First-principles data

At the r2SCAN level, Mg2AlSi2 (space group Immm) (-0.8% uniaxial strain along [010]) shows a lattice constant a of 3.963 Å, a lattice constant b of 5.501 Å, a lattice constant c of 8.182 Å, a density of 2.453 g/cm³, a mean distance to the nearest neighbour of 2.567 Å and a shortest distance from Al to its first shell of neighbours of 2.543 Å.
According to r2SCAN, PdB$_2$SiO$_6$ (space group R$\bar{3}$) has a lattice constant a of 4.578 Å, a lattice constant c of 14.53 Å, a density of 4.761 g/cm³ and a mean distance to the nearest neighbour of 1.505 Å.
According to r²SCAN+rVV10, Si$_4$H$_8$N$_2$S$_2$ (space group C2/c) (-1% biaxial strain in the (100) plane) has a lattice constant a of 14.95 Å, a lattice constant b of 4.710 Å, a lattice constant c of 12.58 Å, a density of 1.625 g/cm³, a mean distance to the nearest neighbour of 1.562 Å and a shortest distance from N to its first shell of neighbours of 1.468 Å.
According to r2SCAN, Ti5In (space group Cmmm) (-0.75% uniaxial strain along [010]) has a lattice constant a of 4.168 Å, a lattice constant b of 12.45 Å, a lattice constant c of 4.123 Å, a density of 5.496 g/cm³, a mean distance to the nearest neighbour of 2.872 Å and a shortest distance from In to its first shell of neighbours of 2.931 Å.
At the PBEsol level, CaSb$_2$RuO$_6$ (space group R3) shows a lattice constant a of 5.767 Å, a lattice constant c of 14.58 Å, a density of 5.704 g/cm³, a mean distance to the nearest neighbour of 2.044 Å, a shortest distance from Ca to its first shell of neighbours of 2.191 Å and a longest distance from Ca to its first shell of neighbours of 2.399 Å.
At the r2SCAN level, Sc2SbBi (space group R-3m) shows a lattice constant a of 4.202 Å, a lattice constant c of 20.61 Å, a density of 6.648 g/cm³ and a mean distance to the nearest neighbour of 2.960 Å.
Measurements on Ni2GeO4 (spinel, Fd-3m) at ambient pressure find a = 8.221 Å. At the HSE06 level, Ni2GeO4 (space group Fd-3m) (at 5 GPa) shows a lattice constant a of 8.165 Å, a density of 6.198 g/cm³, a mean distance to the nearest neighbour of 1.844 Å, a shortest distance from Ni to its first shell of neighbours of 2.043 Å, a longest distance from Ni to its first shell of neighbours of 2.043 Å and a change in volume of -2.276 %.
Experimentally, C18H8N4O2 (C2/m) has a = 10.591, b = 16.035, c = 3.802 Å (296 K, X-ray diffraction, on the paper's own axes). At the r²SCAN+D3(BJ) level, C$_{18}$H$_8$N$_4$O$_2$ (space group C2/m) (at 4 GPa) shows a lattice constant a of 9.908 Å, a lattice constant b of 15.59 Å, a lattice constant c of 3.435 Å, a density of 1.955 g/cm³, a mean distance to the nearest neighbour of 1.198 Å and a shortest distance from H to its first shell of neighbours of 1.080 Å.
At the r2SCAN level, Sr$_2$La$_2$CuAgO$_8$ (space group Amm2) shows a lattice constant a of 5.554 Å, a lattice constant b of 5.561 Å, a lattice constant c of 12.61 Å, a density of 6.418 g/cm³ and a mean distance to the nearest neighbour of 2.117 Å.
At the r2SCAN level, TiMo$_3$N$_4$ (space group P2/m) (+3% biaxial strain in the (001) plane) shows a lattice constant a of 5.081 Å, a lattice constant b of 2.944 Å, a lattice constant c of 5.536 Å, a density of 7.855 g/cm³, a mean distance to the nearest neighbour of 2.174 Å and a shortest distance from Ti to its first shell of neighbours of 2.157 Å.
According to r2SCAN, Cu$_3$AgPb$_2$Te$_6$ (space group P1) (+3% uniaxial strain along [001]) has a lattice constant a of 7.564 Å, a lattice constant b of 7.635 Å, a lattice constant c of 7.954 Å, a density of 6.559 g/cm³, a mean distance to the nearest neighbour of 2.648 Å and a shortest distance from Te to its first shell of neighbours of 2.548 Å.
In experiments on unstrained TiSe2 (hexagonal, P-3m1), the density is 5.26 g/cm³. At the r²SCAN+D3(BJ) level, TiSe$_2$ (space group R$\bar{3}$m) (+1.6% biaxial strain in the (0001) plane) shows a lattice constant a of 3.592 Å, a lattice constant c of 18.53 Å, a density of 4.954 g/cm³, a mean distance to the nearest neighbour of 2.560 Å, a shortest distance from Se to its first shell of neighbours of 2.560 Å and a longest distance from Se to its first shell of neighbours of 2.560 Å.
According to rVV10, CH$_7$P$_7$O$_4$ (space group Pc) (at 1.5 GPa) has a lattice constant a of 3.736 Å, a lattice constant b of 8.449 Å, a lattice constant c of 16.36 Å, a density of 1.941 g/cm³, a mean distance to the nearest neighbour of 1.500 Å and a shortest distance from P to its first shell of neighbours of 1.418 Å.
At the r2SCAN level, Cs2SnPbSe6 (space group P1) shows a lattice constant a of 7.280 Å, a lattice constant b of 7.529 Å, a lattice constant c of 8.185 Å, a density of 4.812 g/cm³, a mean distance to the nearest neighbour of 2.775 Å and a shortest distance from Se to its first shell of neighbours of 2.386 Å.
At the r2SCAN level, Sc$_2$PtCu$_2$ (space group I4/mmm) shows a lattice constant a of 3.321 Å, a lattice constant c of 14.52 Å, a density of 8.549 g/cm³, a mean distance to the nearest neighbour of 2.681 Å, a shortest distance from Pt to its first shell of neighbours of 2.822 Å and a longest distance from Pt to its first shell of neighbours of 3.321 Å.
According to r²SCAN+D3(BJ), Bi4Se7S (space group Cm) (-0.8% uniaxial strain along [010]) has a lattice constant a of 16.72 Å, a lattice constant b of 4.110 Å, a lattice constant c of 12.03 Å, a density of 7.203 g/cm³, a mean distance to the nearest neighbour of 2.586 Å and a shortest distance from Se to its first shell of neighbours of 2.351 Å.
According to r2SCAN, HfRuRhIn (space group P$\bar{4}$3m) (+1.5% biaxial strain in the (111) plane) has a lattice constant a of 6.459 Å, a density of 12.26 g/cm³, a mean distance to the nearest neighbour of 2.743 Å, a shortest distance from Ru to its first shell of neighbours of 2.715 Å, a longest distance from Ru to its first shell of neighbours of 2.809 Å and a strain normal to the (111) plane of -0.992 %.
At the r²SCAN+D3(BJ) level, C2H6Hg (space group P21/c) (at 2 GPa) shows a lattice constant a of 3.664 Å, a lattice constant b of 7.707 Å, a lattice constant c of 6.690 Å, a density of 4.635 g/cm³, a mean distance to the nearest neighbour of 1.200 Å and a shortest distance from Hg to its first shell of neighbours of 2.098 Å.
According to r2SCAN, Hf4C3 (space group R-3m) has a lattice constant a of 3.290 Å, a lattice constant c of 31.86 Å, a density of 12.51 g/cm³ and a mean distance to the nearest neighbour of 2.263 Å.
According to r2SCAN, PtNi$_3$Ge$_4$ (space group Pm) (+4.5% uniaxial strain along [010]) has a lattice constant a of 5.310 Å, a lattice constant b of 3.675 Å, a lattice constant c of 5.857 Å, a density of 9.613 g/cm³, a mean distance to the nearest neighbour of 2.371 Å and a shortest distance from Pt to its first shell of neighbours of 2.436 Å.
At the r2SCAN level, Ba$_4$AgAuO$_6$ (space group Cmcm) (at 20 GPa) shows a lattice constant a of 12.93 Å, a lattice constant b of 5.416 Å, a lattice constant c of 10.52 Å, a density of 8.566 g/cm³ and a mean distance to the nearest neighbour of 2.181 Å.
At the r2SCAN level, Hf$_4$ZrTi$_3$O$_4$ (space group Cm) (+1.6% biaxial strain in the (010) plane) shows a lattice constant a of 10.26 Å, a lattice constant b of 6.195 Å, a lattice constant c of 7.493 Å, a density of 9.648 g/cm³, a mean distance to the nearest neighbour of 2.239 Å and a shortest distance from O to its first shell of neighbours of 2.168 Å.
According to r²SCAN+D3(BJ), ZrNb2ReS8 (space group P3m1) has a lattice constant a of 3.365 Å, a lattice constant c of 24.13 Å, a density of 5.050 g/cm³, a mean distance to the nearest neighbour of 2.472 Å, a shortest distance from Zr to its first shell of neighbours of 2.517 Å and a longest distance from Zr to its first shell of neighbours of 2.537 Å.
According to r2SCAN, MgPb$_3$S$_2$Se$_2$ (space group R3m) has a lattice constant a of 4.149 Å, a lattice constant c of 41.45 Å, a density of 6.997 g/cm³ and a mean distance to the nearest neighbour of 2.904 Å.
At the r2SCAN level, Pd$_5$Zn$_3$ (space group Cmmm) (-3% biaxial strain in the (010) plane) shows a lattice constant a of 6.643 Å, a lattice constant b of 8.512 Å, a lattice constant c of 3.950 Å, a density of 10.83 g/cm³, a mean distance to the nearest neighbour of 2.557 Å and a shortest distance from Pd to its first shell of neighbours of 2.470 Å.
At the rev-vdW-DF2 level, SnGe$_3$Se$_2$Te$_2$ (space group Pm) shows a lattice constant a of 4.288 Å, a lattice constant b of 4.147 Å, a lattice constant c of 12.08 Å, a density of 5.826 g/cm³, a mean distance to the nearest neighbour of 2.703 Å and a β of the conventional cell of 95.78 °.
At the r2SCAN level, PtLi8 (space group I4/mmm) (-1.2% biaxial strain in the (001) plane) (remark: doubtful) shows a lattice constant a of 8.563 Å, a lattice constant c of 4.107 Å, a shortest distance from Pt to its first shell of neighbours of 2.661 Å and a longest distance from Pt to its first shell of neighbours of 2.745 Å.
Measurements on unstrained SiS2 (orthorhombic, Ibam) find a density of 2.02 g/cm³. According to HSE06+D3, HP1-SiS$_2$ (-1.2% uniaxial strain along [001]) has a lattice constant a of 6.346 Å, a lattice constant b of 7.963 Å, a lattice constant c of 5.793 Å, a density of 2.145 g/cm³, a mean distance to the nearest neighbour of 2.122 Å and a shortest distance from Si to its first shell of neighbours of 2.120 Å.
At the PBEsol level, MnPd10 (space group C2/m) shows a lattice constant a of 13.94 Å, a lattice constant b of 3.865 Å, a lattice constant c of 6.113 Å, a density of 11.70 g/cm³, a mean distance to the nearest neighbour of 2.705 Å and a β of the conventional cell of 105.3 °.
According to r2SCAN, Mo3CAs (space group Cmcm) has a lattice constant a of 3.132 Å, a lattice constant b of 10.94 Å, a lattice constant c of 7.964 Å, a density of 9.123 g/cm³, a mean distance to the nearest neighbour of 2.192 Å and a shortest distance from Mo to its first shell of neighbours of 2.052 Å.
At the PBEsol level, FePd$_2$Ni (space group P2/m) (at 4 GPa) shows a lattice constant a of 4.476 Å, a lattice constant b of 2.659 Å, a lattice constant c of 4.589 Å, a density of 10.61 g/cm³, a mean distance to the nearest neighbour of 2.593 Å and a shortest distance from Pd to its first shell of neighbours of 2.593 Å.
According to r2SCAN, Nb$_3$CrC$_3$ (space group R3m) (-0.75% biaxial strain in the (0001) plane) has a lattice constant a of 3.074 Å, a lattice constant c of 29.36 Å, a density of 7.602 g/cm³, a mean distance to the nearest neighbour of 2.129 Å, a shortest distance from Nb to its first shell of neighbours of 2.160 Å and a longest distance from Nb to its first shell of neighbours of 2.255 Å.